First-principles data

[HSE03] Mn2Co4ZnIn (space group #123): electronic density of states near the Fermi level (within about 0.4 eV) = 0.445 states/eV per atom, spin polarisation near the Fermi level = -44.96 %, maximum local spin moment = 3.804 μ_B
[DFT-PBEsol] CuIn (space group #12), mercury incorporated on the indium sublattice (next to 6 Cu and 6 In), substituted fraction x = 1/15: electronic density of states near the Fermi level (within about 0.4 eV) = 0.235 states/eV per atom
[DFT-HSE06] Hf2Ge (space group P-62m), neutral H interstitial, 27-atom cell: electronic density of states near the Fermi level (within about 0.4 eV) = 0.294 states/eV per atom
[DFT-PBEsol] Rh3Pd (space group #139): electronic density of states near the Fermi level (within about 0.4 eV) = 1.474 states/eV per atom
[rVV10] ordered NbSnS3.5Se0.5 (space group #156), neutral sulfur-on-tin antisite (site 2 of 2), 36-site supercell: electronic density of states near the Fermi level (within about 0.4 eV) = 0.380 states/eV per atom
[rVV10] Te3Se4 (space group #12), antimony incorporated on the selenium sublattice (4-fold site), substituted fraction x = 1/20: electronic density of states near the Fermi level (within about 0.4 eV) = 0.324 states/eV per atom
[DFT-r2SCAN] Y5Al3C4 (space group P4/mbm), Si substituting for C (next to 1 Al), 1 in 16: electronic density of states near the Fermi level (within about 0.4 eV) = 0.285 states/eV per atom
[r²SCAN+rVV10] Ca3La2 (space group #166): electronic density of states near the Fermi level (within about 0.4 eV) = 1.258 states/eV per atom
[DFT-PBEsol] Pd2F5 (space group #2), neutral missing fluorine atom (site 3 of 5), 28-site supercell: electronic density of states near the Fermi level (within about 0.4 eV) = 0.537 states/eV per atom
[MS-B86bl] CoPt (space group #160): electronic density of states near the Fermi level (within about 0.4 eV) = 0.956 states/eV per atom, spin polarisation near the Fermi level = -40.22 %, maximum local spin moment = 1.969 μ_B [measured: CoPt (P4/mmm): ordered moment 1.7 μB (powder, for Co, neutron diffraction)]
[vdW-DF3-opt1] Ba2CuO3 (space group #71): electronic density of states near the Fermi level (within about 0.4 eV) = 0.127 states/eV per atom
[r²SCAN+rVV10] Ni3In2Se2 shandite: electronic density of states near the Fermi level (within about 0.4 eV) = 0.469 states/eV per atom
[DFT-r2SCAN] LaNi6Cu6 (space group #12): electronic density of states near the Fermi level (within about 0.4 eV) = 0.787 states/eV per atom
[DFT-PBEsol] CeNiZn (space group #189), neutral missing nickel atom (6-fold site), 27-site supercell: electronic density of states near the Fermi level (within about 0.4 eV) = 2.332 states/eV per atom
[HSEsol+SOC] Sr2Cu3Al6 (space group #189) (remark: doubtful): electronic density of states near the Fermi level (within about 0.4 eV) = 0.323 states/eV per atom
[HISS] ScPt7 (space group #225), neutral scandium-on-platinum antisite (next to 12 Pt), 32-site supercell: electronic density of states near the Fermi level (within about 0.4 eV) = 0.663 states/eV per atom